Simulation summary

crystal & symmetry & system & functional & remark & volume [Å³/atom] & measured \\
\hline
NiAg2Si & I4/mmm, #139 & - & r2SCAN+rVV10 & - & 14.2 & - \\
TiTaNb4N6 & P-6m2, #187 & - & HSE06 hybrid DFT & - & 10.3 & - \\
RbBrF6 (rubidium hexafluorobromate(V)) & R-3m, #166 & (10-10) plane strained biaxially by +3% & DFT (PBEsol) & - & 17.7 & - \\
BaAuGe3 & I4mm, #107 & - & WC & - & 22.3 & - \\
BeZnHg4Se4Te2 & Cm, #8 & under 4 GPa pressure & CHGNet 0.3.0 (machine-learned potential) & - & 25.5 & - \\
CdIn4As4Se & R3m & - & PET-MAD-S 1.6 (machine-learned potential) & - & 28.5 & - \\
Cs2PdH4 & P42/mnm, #136 & - & optB86b-vdW & - & 23.5 & - \\
Ca6SeTe2S3 & C2 & - & r2SCAN+D3(BJ)-ATM & - & 26.3 & - \\
KInO2 & R3m & - & PET-OMat-S (machine-learned potential) & - & 15.2 & - \\
ZnInAl & P4/nmm, #129 & - & r2SCAN meta-GGA & - & 19.0 & - \\
Cd4SeSPo2 & I-4 & - & LAK & - & 34.2 & - \\
YVO4 & I41/amd & - & DFT (PBEsol) & - & 13.1 & volume = 13.28 Å³/atom (diffraction) \\
ordered ZrTe0.75Se0.25 & C2, #5 & - & r2SCANh & - & 23.1 & - \\
Ag4Al & Immm, #71 & under 10 GPa pressure & AM05 & - & 15.2 & - \\
MnRuAs4 & P2/m, #10 & - & DFT (PBEsol) & - & 16.0 & - \\
AgRhSe2 & R-3m, #166 & - & PET-OMAD-S (machine-learned potential) & - & 18.6 & - \\
HgGaAlS3Se & P1, #1 & - & SevenNet-l3i5 (machine-learned potential) & - & 24.4 & - \\
Mg5SSeTe3 & R3m & +1.6% uniaxial strain along [0001] & DFT-LDA & - & 29.5 & - \\
Pb6SnTe7 & R-3m, #166 & - & r2SCAN meta-GGA & - & 34.5 & - \\
Ru3AgCu2 & P4/mmm, #123 & - & r2SCAN meta-GGA & - & 13.6 & - \\
LuScO2 & R-3m, #166 & - & MS-B86bl & - & 16.3 & - \\
ScPdNi4 & F-43m, #216 & uniaxial strain ε = +3% along [110] & DFT-LDA & - & 12.1 & - \\
WMoSiGe3 & Cm, #8 & uniaxial strain ε = +0.5% along [100] & MACE-MPA-0 (machine-learned potential) & - & 15.0 & - \\
ordered W0.75Mo0.25Ta2 & Immm, #71 & under 16 GPa pressure & r2SCAN meta-GGA & - & 16.2 & - \\
Hf3MoGa2 & P2/m & - & SevenNet-0 (machine-learned potential) & doubtful: it relaxed to a cell whose proportions differ from the given one's by over 8% & 18.4 & - \\
B20 NiSi & P213 & - & MS1 & - & 11.1 & NiSi (Pnma): volume = 12.15 Å³/atom (diffraction) \\
β-GaS & P63/mmc & -2.25% uniaxial strain along [0001] & rev-vdW-DF2 & - & 21.3 & unstrained GaS (P63/mmc): volume = 21.57 Å³/atom (diffraction) \\
AuZnGe & F-43m, #216 & - & r2SCAN meta-GGA & - & 18.7 & - \\
Rh2ZnAl & Fm-3m, #225 & uniaxial strain ε = -1% along [001] & MACE-MPA-0 (machine-learned potential) & - & 13.6 & - \\
Cs2K2CdP2 & R-3m & - & r2SCAN meta-GGA & - & 41.1 & - \\
ZrTiCo2Cu2In2 & P-4m2, #115 & - & DFT-LDA & - & 14.3 & - \\
CaLaRu2Sn2 & P4mm & +4.5% biaxial strain in the (001) plane & HSE12s & - & 25.9 & - \\